First-principles data

## trigonal ordered Ge0.2Si0.8C (space group P3m1, trigonal)
HSE06@PBE results
computed band-gap energy: 2.3 eV

## orthorhombic NbPb2ScO6 (space group Pmm2, orthorhombic), under uniaxial strain of +1.6% in the [010] direction, other dimensions fixed
PBEsol results
remark: doubtful
electron effective mass m*: 0.80 m_0

## tetragonal SnInCu6 (space group P4/mmm, tetragonal)
PBE results
average volume per atom: 15 Å^3/atom

## rhombohedral Pb2Pt3TeS (space group R3m, rhombohedral)
PET-OMAD-S (machine-learned potential) results
remark: doubtful: it relaxed to a cell whose proportions differ from the given one's by over 8%
formation energy from the elements: -0.2 eV atom⁻¹

## rhombohedral TiMg2GeO6 (space group R3, rhombohedral)
SevenNet-l3i5 (machine-learned potential) results
lowest zone-center optical phonon frequency (negative if imaginary): 178.3 cm-1

## cubic perovskite CaCsBr3 (space group Pm-3m, cubic)
PBE results
electron effective mass m*: 0.34 m_0

## Pb4SSe2Te (space group Pmm2), -4.5% biaxial strain in the (001) plane
rev-vdW-DF2 results
average volume per atom: 30 Å^3/atom

## orthorhombic AlAgMo3Nb3 (space group Pmm2, orthorhombic), under uniaxial strain of +2.4% in the [010] direction, other dimensions fixed
LDA results
N(E) within ~0.2 eV of E_F: 1.105 states/eV per atom

## monoclinic ZnMgAs2O7 (space group C2, monoclinic), C2 ordering, 33% unlike pairs
PBE+D4 results
electron effective mass m*: 0.34 m_0

## tetragonal Sn3SrBa2O9 (space group P4/mmm, tetragonal)
r2SCAN results
formation energy from the elements: -2.5 eV atom⁻¹

## orthorhombic CuFeLa4O8 (space group Cmmm, orthorhombic)
PBEsol results
N(E) within ~0.4 eV of E_F: 0.104 states/eV per atom
spin polarisation near the Fermi level: -17.05 %
largest atomic spin magnetic moment: 2.668 Bohr magnetons

## rhombohedral SnZn2SiO6 (space group R3, rhombohedral)
PBE+D3(BJ) results
hole effective mass (harmonic mean over directions): 2.237 m_0

## trigonal ZrSSe (space group P3m1, trigonal)
PBE+D3(BJ) results
G_Hill: 26.74 GPa
E_Hill: 64.98 GPa
C11: 123.9 GPa
C12: 25.20 GPa
C13: 9.42 GPa

## wurtzite InN (space group P63mc)
PBE+D3 results
remark: doubtful
C44: 44.43 GPa
polycrystalline Poisson's ratio ν (Hill average): 0.322
empirically predicted hardness H_V: 7.655 GPa
longitudinal sound velocity v_l (polycrystalline): 5.380 km s⁻¹
transverse wave speed c_T in a polycrystalline solid: 2.758 km s⁻¹
Debye temperature Θ_D from the average sound velocity: 364.6 K
measured: nanoindentation hardness 8.8 GPa (295 K, nanoindentation on the basal faces), Debye temperature 660 K (calorimetric, fit over narrow temperature range, heat capacity Debye fit); InN (P63mc): C44 55 GPa (film, grazing-incidence inelastic x-ray scattering)

## hexagonal TaC (space group P63/mmc, hexagonal)
PBEsol results
average volume per atom: 13 Å^3/atom
measured: TaC (Fm-3m): volume 11.04 Å³/atom (diffraction)

## t-HfO2, -3.6% (001) biaxial strain
PBEsol results
average of the two in-plane principal stresses (tension taken as positive): -24.46 GPa

## NbWS3Se, two-dimensional (2D) nanosheet, uniaxial ΔL/L_0 = -1.5% along the in-plane direction orthogonal to a shortest lattice vector
r2SCAN results
remark: doubtful
WF: 6.0 eV

## trigonal NbTaTiN3 (space group P3m1, trigonal), pressurized to 5 GPa
PBEsol results
lattice parameter along the a axis: 3.021 angstrom
unit cell dimension c: 7.550 angstrom
density ρ: 10.12 g/cc
⟨d_NN⟩: 2.133 angstrom
min. Ta–1NN distance: 2.160 angstrom
distance from tantalum to the furthest atom in its first coordination sphere: 2.163 angstrom

## rhombohedral Ta2Si4C5 (space group R-3m, rhombohedral)
optB88-vdW results
remark: doubtful: it includes the strain energy of another functional's geometry
formation energy from the elements: -0.1 eV atom⁻¹

## monoclinic Cd4SSe2Te (space group Pm, monoclinic), -1% (001) biaxial strain
r2SCAN results
distance from selenium to the furthest atom in its first coordination sphere: 2.693 angstrom
out-of-plane strain normal to (001): 1.105 %

## Zr4FeP (space group P4/mcc)
PBE results
formation energy from the elements: -0.6 eV atom⁻¹

## trigonal TaSiC2 (space group P3m1, trigonal), -1% (0001) biaxial strain
PBEsol results
average volume per atom: 12 Å^3/atom

## tetragonal GeSb2Se4 (space group I-4m2, tetragonal), pressurized to 6 GPa
PET-OMat-S (machine-learned potential) results
average volume per atom: 24 Å^3/atom

## tetragonal Cu4CsAs3 (space group P4/mmm, tetragonal)
PET-OMat-S (machine-learned potential) results
remark: without LO-TO splitting
highest phonon wavenumber at q = 0 (without LO–TO splitting): 210 cm-1

## cubic K2ReBr6 (space group Fm-3m), +2% biaxial strain in the (111) plane
revTPSS results
remark: not the ground state
net magnetization: 0.3 μ_B/atom

## trigonal S (space group P3121, trigonal)
PBE+D3 results
average volume per atom: 27 Å^3/atom
measured: S (Fddd): volume 25.52 Å³/atom (diffraction)

## hexagonal AlW (space group P-6m2, hexagonal)
r2SCAN results
N(E) within ~0.2 eV of E_F: 0.556 states/eV per atom
average electron speed at the Fermi level: 6.708 10⁵ m/s

## orthorhombic Al2CuRu (space group Cmme, orthorhombic), -1.2% axial strain in the [100] direction
r2SCAN results
distance from copper to the furthest atom in its first coordination sphere: 2.885 angstrom
mean ε_trans: 0.258 %

## orthorhombic HgLi2GeO4 (space group C2221, orthorhombic)
PBEsol results
remark: doubtful
hole effective mass (harmonic mean over directions): 1.998 m_0

## orthorhombic Ni6GeSi5 (space group Pmm2, orthorhombic)
PET-OMat-S (machine-learned potential) results
remark: doubtful: it relaxed to a cell whose proportions differ from the given one's by over 8%; without LO-TO splitting
highest phonon wavenumber at q = 0 (without LO–TO splitting): 410 cm-1

## monoclinic SnGe2SiO8 (space group Pm, monoclinic)
rigid-ion Morse (force field) results
average volume per atom: 10 Å^3/atom

## GeC, two-dimensional (2D) nanosheet, uniaxial strain of +1.6% parallel to the shortest primitive vector, no Poisson relaxation
HSEsol results
computed band-gap energy: 2.8 eV